Simulation summary

We ran r2SCAN+rVV10 with HSE06 band edges on interstitial F in rhombohedral Bi2Te3 (space group R-3m) (remark: a lower state may be missing; spin-orbit coupling matters here, and is left out; this method missed its lab check) and found that its transition level above valence band (+1/-1) is 0.21 eV and its transition level below conduction band (+1/-1) is 0.64 eV.

We ran rev-vdW-DF2 on 1,3-dimethylimidazol-2-ylidene adsorbed on Co(0001), with a full layer of H in fcc hollows (coverage 1.19 per nm², intact) (remark: not checked against measurements; at best metastable, as a reacted form is lower in r2SCAN+rVV10; a bond of the surface opens) and found that its adsorption energy (negative if bound) is -0.81 eV.

When the reaction [CH3S]* + MoCl5 → Cl* + [CH3S]MoCl4 at a full inhibitor layer of methanethiol (bound by MeSH → CH3S* + ½ H2; 8.1 per nm²), less one molecule per cell, on bare tungsten(110) (surface cell area 1.48 nm²) is calculated with rev-vdW-DF2//r2SCAN+rVV10 (remark: not checked against measurements; from a constrained structure, not a true saddle; the products lie above the transition state; the reference layer relaxed to a lower form), the transition-state energy (relative to the separated reactants) is -0.51 eV.

We ran transition-state theory on r2SCAN+rVV10 on the etch step (*O)3Si(OH) + HF(g) + HF(g) → (*O)2SiF(OH) + *OH + HF(g) (HF breaking the Si-O back bond, with a second HF as the proton's relay) on SiO₂ (amorphous, free surface OH: 1.4 nm⁻²) (Si site, reactant r(Si-O) = 1.62, 1.64, 1.64, 1.66 Å, rupture of the 1.66 Å bond, A_cell = 1.45 nm²) (remark: this method missed its lab check on barriers; a higher saddle may lie on the way; one patch of a glass that a learned potential made; one site of one small amorphous model; other bonds change too; the surface is metastable, as it has a lower form) and found that its log10 of the rate constant of crossing the barrier in s⁻¹ (from the adsorbed state, 25 °C) is -10.5, its log10 of the rate constant of crossing the barrier in s⁻¹ (from the adsorbed state, 250 °C) is -1.0 and its log10 of the rate constant of crossing the barrier in s⁻¹ (from the adsorbed state, 600 °C) is 4.0.

When dissociative ionization of gaseous C₂HF₅ into CHF₂CF₂ + F⁺ + 2 e⁻ by electron impact (parent molecule: pentafluoroethane) is calculated with r2SCAN-D4//ωB97X-D3(BJ), the thermochemical threshold energy at 0 K is 22.75 eV.

We ran r2SCAN+rVV10//rev-vdW-DF2 on the reaction 7 NiSi2(s) + Ni(CH2CHCH2)2(g) → 8 NiSi(s) + 6 SiC(s) + 5 H2(g) (remark: this method missed its lab check, putting depositions too far uphill) and found that its electronic reaction energy is -5.16 eV, its reaction free energy with each gas at 1 bar (200 °C) is -7.73 eV, its reaction free energy with each gas at 1 bar (300 °C) is -8.06 eV and its reaction free energy with each gas at 1 bar (400 °C) is -8.40 eV.

We ran harmonic transition-state theory on RPBE//rev-vdW-DF2 on Ti(CH₃)Cl₃(a) → TiCl₃(a) + CH₃(a), TiN(100), N/Ti termination and found that its log10 of the forward rate constant in s⁻¹ (200 °C) is -1.8, its log10 of the forward rate constant in s⁻¹ (300 °C) is 0.9, its log10 of the forward rate constant in s⁻¹ (400 °C) is 2.8, its log10 of the backward rate constant in s⁻¹ (300 °C, per site at unit coverages) is 5.2 and its log10 of the reaction probability per collision from the gas (300 °C) is -4.5.

We ran harmonic transition-state theory on optB88-vdW//rev-vdW-DF2 on the reaction CH3CH2CH2* → CH3CHCH2* + H* on Si-terminated NiSi2(111) (remark: the same calculation in rev-vdW-DF2 missed its lab check on barriers) and found that its log10 of the forward rate constant in s⁻¹ (200 °C) is -2.1, its log10 of the forward rate constant in s⁻¹ (300 °C) is 0.5, its log10 of the forward rate constant in s⁻¹ (400 °C) is 2.4 and its log10 of the backward rate constant in s⁻¹ (300 °C, per site at unit coverages) is 4.9.

We ran LC-ωPBE-D3(BJ)/SMD//B3LYP-D4 on H₃PO₄ attack on cluster-modeled low-k organosilicate (Si(OSiH₃)₃-CH₃) in water with Si-C bond rupture (adduct-free direct pathway, 1 M etchant, 3 added explicit waters) (remark: this method missed its lab check) and found that its Gibbs energy barrier at 25 °C (largest rise from the reactants or any minimum reached first) is 189.5 kJ/mol and its log10 of the Eyring rate per bond in s⁻¹ (25 °C, 1 mol/L of etchant) is -20.4.

When the reaction Rh(acac)(CO)2* → Rh(acac)(CO)* + CO* on Si-terminated MnP-type RhSi(011) (axes b < a < c) (acac: acetylacetonate) is calculated with harmonic transition-state theory on RPBE//rev-vdW-DF2 (remark: a lower path, on which other bonds change too, may exist), the log10 of the forward rate constant in s⁻¹ (200 °C) is 3.6, the log10 of the forward rate constant in s⁻¹ (300 °C) is 5.3, the log10 of the forward rate constant in s⁻¹ (400 °C) is 6.5, the log10 of the backward rate constant in s⁻¹ (300 °C, per site at unit coverages) is 1.0 and the log10 of the reaction probability per collision from the gas (300 °C) is -5.4.

When gaseous Re(OH)2 (name: dihydroxorhenium) is calculated with ωB97M-V without VV10//ωB97X-D3(BJ) (remark: not checked against measurements; a ground state's spin is unsure), the mean static electronic polarizability is 8.49 Å³.

When HfCl4 adsorbed on a full inhibitor layer of (dimethylamino)trimethylsilane (bound by SiMe3(NMe2) + H* → SiC3H9* + C2H7N; 2.0 per nm²), less one molecule per cell, on β-Si₃N₄(0001) with 6.0 OH/nm² and 6.0 NH/nm² (surface cell area 1.50 nm²) is calculated with ωB97M-V//r2SCAN+rVV10 (remark: not checked against measurements; includes a rearrangement of the surface; the slab has a lower form), the molecular adsorption energy (negative if bound) is -1.93 eV.

When the aqueous cleavage of the Ge-O bond of Ge(OH)3-OGe(OH)3 (a cluster model of GeO2) by HF (3 further explicit waters, etchant at 1 mol/L, associative path) is calculated with PBE0-D3(BJ)/SMD//B3LYP-D4 (remark: this method missed its lab check; the change with temperature is unreliable), the log10 of the Eyring rate per bond in s⁻¹ (80 °C, 1 mol/L of etchant) is 6.5.

We ran DFT-HSE06 on Se on O's site in InGaZnO4 (space group P2/m) (Ga and Zn ordered in rows, charge +1, spin 1/2, on the O site with 2 Ga and 2 Zn at a mean 2.03 Å, about Cs symmetry, nucleus: Ga with 3 O at 1.81 to 1.88 Å and 1 Se at 2.33 Å, 2.33 Å from the atom with the most spin, mean of 2 alike) (remark: this charge is never the stable one; the isotropic part lacks core polarization) and found that its isotropic ⁶⁹Ga hyperfine coupling a is -40.8 MHz and its axial ⁶⁹Ga hyperfine coupling b (A∥ = a + 2b) is -1.21 MHz.

We ran PBEsol (partly with r2SCAN force constants) + T-matrix and Boltzmann transport on the Oᵢ defect in cubic boron arsenide (with 1 × 10²⁰ cm⁻³ of charge-neutral defects) (remark: the same calculation in r2SCAN missed its lab check; from a small supercell, whose images affect the defect strongly; rough, as an atom is too loosely held to be harmonic) and found that its mean phonon-defect scattering rate (1.5 THz) is 1.3 ns⁻¹, its mean phonon-defect scattering rate (2 THz) is 0.47 ns⁻¹, its mean phonon-defect scattering rate (3 THz) is 2.9 ns⁻¹, its mean phonon-defect scattering rate (4 THz) is 29 ns⁻¹, its mean phonon-defect scattering rate (6 THz) is 41 ns⁻¹ and its mean phonon-defect scattering rate (8 THz) is 36 ns⁻¹.

When ZrO₂:Al (Pca2₁, 6.25% cation-site substitution, 1.56% of O sites vacant for charge balance) ((001)-oriented film at +1% epitaxial strain, biaxial, one Zr₃₀Al₂O₆₃ special quasirandom structure, uniform switching through the Pbcm phase, oxygen ions passing through the cation planes) is calculated with DFT-PBEsol (remark: not checked against measurements), the switching barrier is 140.8 meV per formula unit, the energy of the reversed state relative to the start, with the dopants left in place is 12.9 meV per formula unit and the spontaneous polarization (half the charge switched along c) is 73.4 μC/cm².

We ran B2GP-PLYP-D3(BJ)//ωB97X-D3(BJ) on gaseous B(SiMe3)Cl2 (name: dichloro(trimethylsilyl)borane) (remark: not checked against measurements) and found that its vertical ionization energy is 9.63 eV, its adiabatic ionization energy is 8.74 eV, its vertical electron affinity is 0.12 eV, its adiabatic electron affinity is 0.54 eV and its anion vertical detachment energy is 1.09 eV.

When SiHI₃ adsorbed on C49 TiSi₂(021) with Si termination (a < c < b setting) is calculated with r2SCAN+rVV10//rev-vdW-DF2 (remark: the same calculation in rev-vdW-DF2 missed its lab check), the adsorption energy (negative if bound) is -0.56 eV and the formation energy (against HI(g), SiH4(g) and H2(g)) is -2.66 eV.

When ScRuSi (space group Pnma) is calculated with DFT-PBEsol, the lattice constant a is 6.585 Å, the lattice constant b is 4.1374 Å and the lattice constant c is 6.902 Å. Experimentally, ScRuSi (Pnma) has a = 6.622, b = 4.1, c = 7.044 Å (orthorhombic Co2P-type (TiNiSi-type), 300 K, powder XRD, on the paper's own axes).

When interstitial C in cubic Sc2O3 (space group Ia-3) (in the growth that favours it most, with chemical potentials relative to the elements of 0 eV for C) is calculated with r2SCAN with HSE06 band edges (remark: a lower state may be missing; an unsure finite-size correction; not checked against measurements), the formation energy with Fermi level at valence band top (charge +4) is -5.72 eV.

When single hydrogen atom at an oxygen vacancy site in amorphous In-Ga-Zn oxide, cation ratio In:Ga:Zn = 10:1:1 is calculated with DFT-HSE06 (remark: a learned potential made the glass; not checked against measurements; leaves out levels buried in the valence band; some of its traps are shallow in r2SCAN, and may ionise in a larger cell), the standard deviation over sites of the filled Kohn-Sham defect level (charge -1) is 0.29 eV.

When the reaction O-H* + Hf(NMe2)4 → O-Hf(NMe2)3* + HNMe2 (Hf(NMe2)4 = tetrakis(dimethylamido)hafnium) at a full inhibitor layer of hexanethiol (bound by HexSH + OH* → C6H13S* + H2O; 4.2 per nm²) on amorphous HfO₂ with 6.7 OH per 100 Å² of surface (supercell area 1.19 nm², p_gas = 10 Pa) is calculated with transition-state theory on HSE06-D3(BJ)//r2SCAN+rVV10 (remark: not checked against measurements; a higher saddle may lie on the way; from a constrained structure, not a true saddle; one patch of a glass that a learned potential made; the top may be a constrained point on the way into the layer; with estimated vibrations), the log10 of the net rate per site in s⁻¹, ignoring competing reactions (150 °C) is -32.8, the log10 of the net rate per site in s⁻¹, ignoring competing reactions (250 °C) is -28.0 and the log10 of the net rate per site in s⁻¹, ignoring competing reactions (350 °C) is -24.8.

We ran PBE0-D3(BJ)//ωB97X-D3(BJ) on the gas-phase dissociative electron attachment e⁻ + TiPhCl3 → TiPhCl2 + Cl⁻ (remark: not checked against measurements) and found that its thermochemical threshold energy at 0 K is 0.60 eV.

When an isolated slab with 6 metal-atom layers built from bulk P21/c Hf₀.₅Zr₀.₅O₂ in the (100) orientation (layered Hf/Zr ordering, 1 adsorbed HCl per face, 27 Å² surface cell) is calculated with r2SCAN+rVV10 (remark: not checked against measurements; sensitive to the arrangement of H), the magnitude of the difference between its faces' vacuum levels is 0.04 eV and the change in ionisation energy from the bare film (from the bulk band edge, mean of both faces) is 0.86 eV.

When S solute at the Σ9(221)[11̄0] STGB in fcc Ir (one solute per 0.89 nm² of boundary area) is calculated with RPBE (remark: only its sign in r2SCAN was checked against measurements), the Rice-Wang change in the work of separation per solute atom (negative if embrittling) (solute at its most stable site on either fracture surface) is -3.45 eV.

We ran PBEsol + Boltzmann transport with a constant mean free path on LiSn intermetallic (space group P2/m, #10) (geometry optimized at the r²SCAN level, axis convention b < a < c) (remark: not checked against measurements) and found that its transverse orbital magnetoresistance Δρ/ρ (averaged over three axes, with field times mean free path at 100 T nm) is 3.3 %, its transverse orbital magnetoresistance Δρ/ρ (averaged over three axes, with field times mean free path at 1000 T nm) is 59 %, its longitudinal orbital magnetoresistance Δρ/ρ (averaged over three axes, with field times mean free path at 100 T nm) is 1.6 % and its longitudinal orbital magnetoresistance Δρ/ρ (averaged over three axes, with field times mean free path at 1000 T nm) is 31 %.

We ran LAK on r2SCAN geometries on an O atom (bonded to 3 In; 2.83 Å from the defect) at an O vacancy holding one H (charge +1; as H on metal; the missing O was bonded to 3 In and 1 Ga; nearest metals In at 1.9 Å, In at 2.2 Å, In at 2.6 Å, Ga at 2.7 Å and In at 3.8 Å) in amorphous In-Ga-Zn-O (In:Ga:Zn = 3:2:1) (remark: such values missed their lab check; a learned potential made the glass) and found that its quadrupole coupling C_Q of ¹⁷O is 5.43 MHz.

We ran r2SCAN+rVV10 on the band of the antisymmetric P-H stretch of PH2 bonded to Si (one mode per cell) at the reacting site after the step PH3(g) → PH2* + H* (at two neighbouring top atoms (bare Si and bare Si)) on H/Si(111) (H-capped everywhere but the reacting site) (1.2 nm² surface cell) (remark: the product may have lower forms) and found that its mean length of the stretching bonds is 1.423 Å and its Cartesian force constant between the bond's two atoms (along the bond) is 19.6 eV/Å².

We ran PBE0-D3(BJ) on the gas-phase reaction SeH(iPr) → SeH + iPr and found that its bond dissociation enthalpy at 298 K is 247.8 kJ/mol and its reaction entropy at 298 K and 1 bar is 159 J/(mol K).

When an Au monomer at a close-packed step on Cu(100) is calculated with RPBE (remark: the same calculation in r2SCAN+rVV10 missed its lab check on barriers), the hopping barrier on the upper terrace is 0.465 eV, the hopping barrier along the step's foot is 0.248 eV, the barrier for descending the step by a hop, from its upper edge is 0.558 eV, the Ehrlich-Schwoebel barrier by a hop (descent saddle less terrace saddle) is 0.126 eV, the barrier for descending the step by exchange, from its upper edge is 0.686 eV and the Ehrlich-Schwoebel barrier by exchange (descent saddle less terrace saddle) is 0.254 eV.

When polar orthorhombic (Pca21) HfO2 with La on 6.25% of the cation sites and W on 3.12% of the cation sites (stress-free, one quasi-random Hf29La2WO64 cell) is calculated with DFT-PBEsol (remark: not checked against measurements), the lattice constant a is 5.259 Å, the lattice constant b is 5.060 Å and the lattice constant c is 5.080 Å.

We ran HSE06 ΔSCF on r2SCAN geometries on a Ga atom (neighbours O at 1.79, 1.83, 1.92 and 1.93 Å; nearest metal Zn at 2.93 Å; 2.41 Å from the defect) at interstitial H (charge +1; as a hydroxyl; nearest metals Ga at 2.4 Å, Zn at 2.5 Å, Zn at 2.6 Å, Ga at 2.8 Å and Zn at 3.1 Å) in amorphous Ga-Zn oxide (Ga:Zn = 1:2) (remark: not checked against measurements; a learned potential made the glass; without the cell's charged background, about 0.2 eV higher per unit of positive charge) and found that its core-level Ga 2p binding-energy shift (relative to its element's mean in the defect-free film) is 0.46 eV.